Computed values

| crystal | space group | system | functional | remark | result | measured |
|---|---|---|---|---|---|---|
| HfS4Sn | Cmmm | - | PBE | - | volume 23 Å^3/atom | - |
| Mn4O7RbV | Cmc2_1 | - | PBE+U | - | maximum atom-resolved spin moment 4.510 μB | - |
| ordered Ga0.5Al0.5Sb | P3m1 | - | PBE | doubtful: the gap is so narrow that the bands may be inverted | conduction-band effective mass 0.02 m0 | - |
| fluorite hafnium(II) hydride | - | - | PBE | - | volume 9 Å^3/atom | HfH2 (I4/mmm): volume = 8.79 Å³/atom (diffraction) |
| S4Se2W3 | - | sheet | GLLB-SC | - | theoretical Eg^dir 2.511 eV | - |
| delafossite ScCuO2 | R-3m | at 6 GPa | PBEsol | - | conduction-band effective mass 0.61 m0 | - |
| ordered Hf0.5Zr0.5O2 | R-3m | - | vdW-DF-cx | doubtful: it includes the strain energy of another functional's geometry | formation energy per atom -3.6 eV per atom | - |
| Sc5InN6 | Cmmm | +2% biaxial strain in the (100) plane | HSEsol | - | theoretical Eg^dir 1.521 eV | - |
| Ga3K2Mg3 | R3m | - | PW91 | - | density of states within about 0.2 eV of the Fermi energy 0.334 states/eV per atom | - |
| Ni3PtSi4 | Pmc2_1 | +2% axial strain along [100] at fixed cross-section | SevenNet-l3i5 (machine-learned potential) | - | energy relative to the unstrained structure 3.352 meV per atom; uniaxial stress (tension positive) 4.106 GPa | - |
| AlCoNi | F-43m | - | LAK | doubtful | volume 14 Å^3/atom | - |
| CuAu-ordered AlInAs2 | P-4m2 | -0.8% uniaxial strain along [110] | GW (G₀W₀@PBE) | - | theoretical Eg^dir 1.173 eV | - |
| Cl6MnPb | Pmma | - | HSE03 | - | net magnetization 0.5 μ_B/atom | - |
| ordered Ge1.5Sn1.5N4 | Pm | - | optB88-vdW | - | theoretical band gap 0.3 eV | - |
| C2CoNiO6 | R-3 | - | PBEsol | doubtful: it includes the strain energy of another functional's geometry | formation energy per atom -1.1 eV per atom | - |
| Al8Mn2Mo | C2/m | - | PBE | - | a 8.994 Å; lattice constant b 3.622 Å; c lattice constant 9.927 Å; β angle of the conventional unit cell 102.8 ° | - |
| titanium(IV) oxide (anatase) | - | - | PBEsol | - | volume 11 Å^3/atom | volume = 11.35 Å³/atom (298 K, diffraction) |
| L12 FeNi3 | Pm-3m | +2% (001) biaxial strain | LDA | - | volume 10 Å^3/atom | unstrained FeNi3 (Pm-3m): volume = 11.14 Å³/atom (diffraction) |
| GeMo | P2_13 | keeping the RuGe lattice | PBE | - | density of states within about 0.2 eV of the Fermi energy 0.663 states/eV per atom | - |
| rutile SnO2 | P42/mnm | -2% uniaxial strain along [001] | PET-OMat-S (machine-learned potential) | - | volume 13 Å^3/atom | unstrained SnO2 (P42/mnm): volume = 11.92 Å³/atom (diffraction) |
| matlockite-type CaClF | - | +3.6% (100) biaxial strain | revPBE | - | conduction-band effective mass 0.80 m0 | - |
| F5IPb3 | Cmc2_1 | at a pressure of 1.5 GPa | SCAN | - | theoretical Eg^dir 3.954 eV | - |
| ordered Ta0.5Nb0.5Ru | P4/mmm | - | rev-vdW-DF2 | - | density of states within about 0.2 eV of the Fermi energy 0.868 states/eV per atom; average electron speed at the Fermi level 4.012 10⁵ m/s | - |
| Mg2ZnO3 | I4/mmm | +1.6% uniaxial strain along [100] | LDA | - | theoretical band gap 2.4 eV | - |